Calculations on Pt2CuAl4 [R-3m] with BLYP yield a near-Fermi-level density of states (DOS, window half-width ≈ 0.2 eV) of 0.306 states/eV per atom.
Calculations on Au2AgPd2Zn2 [C2/m] with PET-OMat-S (machine-learned potential) (remark: without LO-TO splitting) yield a maximum zone-center phonon frequency (no LO-TO splitting) of 195 1/cm.
Calculations on V7Ru [I4/mmm] (-1.5% uniaxial strain along [001]) with r²SCAN+rVV10 yield an average volume per atom of 13.0 Å^3/atom.
With HSE06, we obtain for ordered RuAsTe0.5Se0.5 [P-1] a theoretical direct gap E_g,dir of 1.622 eV.
Calculations on FePdCu2 [I-4m2] with MACE-MPA-0 (machine-learned potential) yield a K_0 of 160 GPa.
Calculations on Ti5Al2C2N [R-3m] with OFR2 yield a theoretical band-gap energy of 0.00 eV.
With HSE06, we obtain for ScWO4 [Cmmm] a K_0 of 227 GPa.
Calculations on Mg2Ga2O5 [P6_3/mmc] with SCAN yield a median optical transition energy of 9.959 eV.
Calculations on a two-dimensional crystal of potassium oxide with r²SCAN+rVV10 yield a theoretical band-gap energy of 0.65 eV.
Calculations on Ta4CoAl3 [Cm] with PET-OMat-S (machine-learned potential) yield a formation energy per atom of -0.13 eV per atom.
Calculations on ordered Hg0.2Zn0.8S0.2Se0.8 [R3m] with PET-MAD-S 1.6 (machine-learned potential) yield a K_0 of 59 GPa.
With LDA, we obtain for CH7N7O4 [Pc] (remark: doubtful) a m_h* (harmonic average over directions) of 4.581 m_0.
Calculations on ordered W0.5Mo0.5Co4Al [P3m1] with r2SCAN (remark: doubtful) yield an elastic stiffness constant C44 of 52.24 GPa, a VRH Poisson's ratio of 0.359, a longitudinal sound velocity v_l (polycrystalline) of 5.475 km s⁻¹, a v_t (polycrystal) of 2.571 km s⁻¹ and a Debye temperature from elastic wave velocities of 374.9 K.
Calculations on Cs2AuRhF6 [Fm-3m] with PBEsol yield a theoretical direct gap E_g,dir of 0.500 eV.
With PBEsol, we obtain for MgTiFe4 [F-43m] (remark: doubtful) a near-Fermi-level density of states (DOS, window half-width ≈ 0.2 eV) of 0.738 states/eV per atom, a spin polarization near the Fermi level of 23.82 %, a Hill-averaged shear modulus G_H of 92.71 GPa, a polycrystalline Young's modulus (Hill) of 234.3 GPa, an elastic stiffness constant C11 of 267.4 GPa and an elastic stiffness constant C12 of 114.0 GPa.
With PBEsol, we obtain for HfAu4Hg [C2/m] a mass per unit volume of 17.69 g/cm3, a mean distance to the closest neighbouring atom of 2.859 angstrom, a lattice constant a of 9.238 angstrom, a lattice constant b of 3.690 angstrom, a unit-cell edge length c of 6.821 angstrom and an angle between the a and c axes of the conventional cell of 109.6 °.
Calculations on CoCuAl4 [C2/m] with r2SCAN yield a formation energy per atom of -0.20 eV per atom.
Calculations on ordered Mg0.5Cd0.25Zn0.25S [P3m1] (P3m1 order with 40% unlike pairs) with HSE06 yield a theoretical band-gap energy of 3.08 eV.
Calculations on RuCo2PtRh2Al6 [Pmm2] with r2SCAN yield an average volume per atom of 12.8 Å^3/atom.
With HSE06, we obtain for TaCr2BC [Pmc2_1] (remark: doubtful: it includes the strain energy of another functional's geometry) a formation energy per atom of 0.33 eV per atom.
With r2SCAN, we obtain for SrPb2N2 [P-3m1] (on the lattice of SrCa2N2) a mean distance to the closest neighbouring atom of 2.540 angstrom and an average Pb-site bond length (4 nearest neighbors) of 2.694 angstrom.
With SevenNet-0+D3(BJ) (machine-learned potential), we obtain for C4Br2F6Te [C2/c] an average volume per atom of 18.0 Å^3/atom.
With HSE06+D3, we obtain for C2H2N2O [Pnma] a lattice constant a of 8.368 angstrom, a unit-cell edge length c of 7.156 angstrom, a mass per unit volume of 1.452 g/cm3, a mean distance to the closest neighbouring atom of 1.116 angstrom, a shortest C–X distance (X in the first shell) of 1.150 angstrom and a maximum first-shell C–neighbour separation r_max of 1.476 angstrom. As measured, it has a = 8.519, b = 5.427, c = 7.235 Å (single crystal, 293 K, single-crystal X-ray diffraction, on the paper's own axes).
Calculations on Ta4SnC2Se [P-6m2] with r2SCAN yield an average volume per atom of 15.3 Å^3/atom.
With PET-OMat-S (machine-learned potential), we obtain for ScSbS [P4/nmm] (+1.5% uniaxial strain along [001]) an E(ε) − E(0) of 1.829 meV atom⁻¹ and a tension-positive uniaxial stress of 1.825 GPa.
With PET-OMat-S (machine-learned potential), we obtain for Nb2Ru7Co [P3m1] a Hill-averaged shear modulus G_H of 100.7 GPa, a polycrystalline Young's modulus (Hill) of 265.0 GPa, an elastic stiffness constant C11 of 397.6 GPa, an elastic stiffness constant C12 of 177.4 GPa, an elastic stiffness constant C13 of 146.6 GPa and an elastic stiffness constant C33 of 424.0 GPa.
With WC, we obtain for Sc2Hf2Pd9Pt3 [C2/m] (remark: doubtful: it includes the strain energy of another functional's geometry) a formation energy per atom of -0.97 eV per atom.
Calculations on WTa2S2Se2Te2 [P3m1] with r2SCAN yield a near-Fermi-level density of states (DOS, window half-width ≈ 0.4 eV) of 0.556 states/eV per atom.
Calculations on Nb3Fe [P4/mmm] with v2-sregTM yield a magnetization M of 0.15 μB/atom.
Calculations on SrCd2As2 [P-3m1] with r2SCAN yield a theoretical band-gap energy of 0.66 eV.
With LDA, we obtain for NaBaCoH6 [F-43m] (+3.38% shear strain between [110] and [001]) a theoretical band-gap energy of 1.66 eV.
With r2SCAN, we obtain for ordered Sn0.5Ge0.25Si0.25 [R-3m] (+2.4% biaxial strain in the (11-20) plane, other dimensions held) a mean distance to the closest neighbouring atom of 2.649 angstrom, a shortest Sn–X distance (X in the first shell) of 2.665 angstrom and a maximum first-shell Sn–neighbour separation r_max of 2.776 angstrom.